Formula	Symmetry	System	expt.	Method	Remark	Mean atomic volume [Å^3/atom]
C6H22Cl4N2Sn	P-1, #2	-	volume 10.92 Å³/atom (297 K, diffraction)	r2SCAN+D3(BJ)	-	10
Pt2 S1 Se5 Sn1	P3m1, #156	+1% isotropic strain within the (0001) plane	-	rev-vdW-DF2	-	22
InAlPAs	P3m1	-	-	DFT-LDA	-	24
Sc2Ni9Ga	P4/mmm	-2.4% biaxial strain in the (001) plane	-	DFT-LDA	doubtful	11
LaY3Si4	Cm	Cm order with 44% unlike pairs	-	r2SCAN+D3(BJ)	-	22
Hf2ZrTiN4	C2/m	-3% biaxial strain in the (100) plane	-	r2SCAN meta-GGA	-	11
Ca2Sn4Se3S3	P2/m	-	-	SevenNet-l3i5 (machine-learned potential)	-	26
Ga1 N6 Sc3 Y2	Pm, #6	-	-	r2SCAN meta-GGA	-	12
Ba1 O3 Pd1	P63/mmc, #194	-	-	vdW-DF3-opt2	-	15
LiAlSnSe4	I-4	-	-	DFT (PBEsol)	-	26
N3 Nb2 V1	R32, #155	-	-	PET-MAD-S 1.6 (machine-learned potential)	-	10
Ba1 Ge3 Te4	Pm, #6	-	-	r2SCAN meta-GGA	-	33